Experiment gives CoSn(BO3)2 (R-3) a saturation moment per atom of 0.213 μB (powder, in a saturating field, 1.8 K, saturation magnetization in fields up to 14 T). When CoSn(BO3)2 in R-3, no. 148 is calculated with DFT-PBE, the largest atomic moment is 2.54 μB, the magnetisation is 0.00 T and the lead of parallel spins over the best other order is -1 meV per magnetic atom.
We ran r2SCAN+rVV10 on Cs3Sb2Te3 in R3 and found that its mass that the first step takes up as O2 is 2.3 %.
When BaBe2N2 in I4/mmm, no. 139 is calculated with r2SCAN+rVV10, the bulk modulus is 143 GPa.
When rubidium cyanate (RbOCN) in Ama2, no. 40 is calculated with r2SCAN+rVV10, the formation energy is -1.1 eV per atom.
When MnCo2B in Cmcm, no. 63 is calculated with DFT (r2SCAN), the largest atomic moment is 3.17 μB, the magnetisation is 1.75 T, the size of the spin polarisation at Fermi level is 16 % and the lead of parallel spins over the best other order is 97 meV per magnetic atom.
We ran r2SCAN+rVV10 on RbReF5 in P4/mmm and found that its largest atomic moment is 1.41 μB, its magnetisation is 0.00 T and its lead of parallel spins over the best other order is -78 meV per magnetic atom.
When Na2PtSe2 in Cmc21 is calculated with r2SCAN+rVV10, the density is 6.01 g/cm³ and the cohesive energy is 3.70 eV/atom.
When Ra3MoO6 in C2/m is calculated with hybrid DFT (HSE06), the calculated band gap is 3.2 eV.
We ran r2SCAN+rVV10 on Rb2MnCr2Te5 in P3m1, no. 156 (remark: the magnetic order is undecided) and found that its largest atomic moment is 4.36 μB, its magnetisation is 0.42 T and its lead of parallel spins over the best other order is 0.0 meV per magnetic atom.
When Eu2Y2ON3 in P4/mmm, no. 123 is calculated with DFT (r2SCAN), the calculated band gap is 0.0 eV.
When K3TlO2 in P-4m2, no. 115 is calculated with DFT (r2SCAN), the electronic permittivity by r2SCAN is 4.30.
We ran r2SCAN+rVV10 on K2MnTe2 in I-42d and found that its net magnetic moment is 0.0 μB per atom.
We ran DFT (r2SCAN) on Cs2Co2O5 in Cmce and found that its formation energy is -1.3 eV per atom.
When Ce3Co8P6 in Cmmm, no. 65 is calculated with DFT (r2SCAN), the net magnetic moment is 0.1 μB per atom.
When LiCrF3 in Cc, no. 9 is calculated with r2SCAN+U, the largest atomic moment is 3.12 μB, the magnetisation is 0.82 T and the lead of parallel spins over the best other order is 3 meV per magnetic atom.
We ran r2SCAN+rVV10 on ScWI6 in Fm-3m and found that its net magnetic moment is 0.0 μB per atom.
When Ba2NiRhO6 in R-3m, no. 166 is calculated with r2SCAN+U, the formation energy is -1.9 eV per atom.
We ran DFT (r2SCAN) on GdAgAu in Imm2 and found that its volume is 22 Å³ per atom.
When SrSnSe2 in Pmm2, no. 25 is calculated with r2SCAN+rVV10, the volume is 29 Å³ per atom.
We ran r2SCAN+U+rVV10 on Mn3F8 in P2 and found that its largest atomic moment is 4.15 μB, its magnetisation is 1.07 T and its lead of parallel spins over the best other order is 7 meV per magnetic atom.
When LaAgTiO4 in P4/nmm is calculated with DFT (r2SCAN), the formation energy is -2.8 eV per atom.
When CsPt2Hg3 in P6/mmm, no. 191 is calculated with r2SCAN+rVV10, the density is 12.43 g/cm³, the cohesive energy is 2.74 eV/atom and the states at Fermi level is 0.312 per eV per atom.
Measurements on VO (face-centred cubic, Fm-3m) find a formation enthalpy of -431.8 kJ/mol (298 K). When vanadium monoxide (VO) in R-3m, no. 166 is calculated with r2SCAN+U, the formation energy is -2.1 eV per atom.
When NaZnAs in P-6m2 is calculated with r2SCAN+rVV10, from the elastic constants, the longitudinal sound speed of a polycrystal is 4.11 km/s, the shear sound speed of a polycrystal is 2.23 km/s and the Debye temperature from the elastic constants is 223 K.
When strontium ferrate(VI) (SrFeO4) in I4_1/a, no. 88 is calculated with r2SCAN+U, the density is 4.18 g/cm³ and the energy above competing phases is 213 meV/atom.
When SmAgPb in P63mc is calculated with DFT (r2SCAN) (remark: 4f moments left out), the net magnetic moment is 0.0 μB per atom.
We ran DFT (r2SCAN) on Li2Mg4GeAs2 in Imm2, no. 44 and found that its density is 3.03 g/cm³, its energy above competing phases is 22 meV/atom and its cohesive energy is 2.87 eV/atom.
We ran DFT (r2SCAN) on Ca3Be23Si4 in P321, no. 150 and found that its volume is 12 Å³ per atom.
When CuGaO2 (R-3m) is measured, the volume is 11.32 Å³/atom (diffraction). When 3R-copper gallium oxide (spin-unpolarized) is calculated with DFT (r2SCAN), the volume is 11 Å³ per atom.
In the lab, MnCr2O4 (Fd-3m) shows a band gap of 2.5 eV (single crystal, 10 K, optical conductivity onset from reflectivity). We ran G0W0 from r2SCAN on spinel manganese chromite and found that its least direct gap within one spin by G0W0 from r2SCAN is 3.64 eV, its splitting of the conduction edge between the spins by G0W0 from r2SCAN is 0.00 eV, its band gap by G0W0 from r2SCAN is 3.64 eV and its splitting of the valence edge between the spins by G0W0 from r2SCAN is 0.17 eV.
We ran DFT (r2SCAN) on LaRe3B2 in P6/mmm, no. 191 and found that its net magnetic moment is 0.0 μB per atom.
We ran a study of an altermagnet's splitting in HSE06 (with r2SCAN+U's k-mesh correction) on potassium ferrite (KFeO2) in Ima2, no. 46 and found that its mean altermagnetic splitting in HSE06 is 0.047 eV.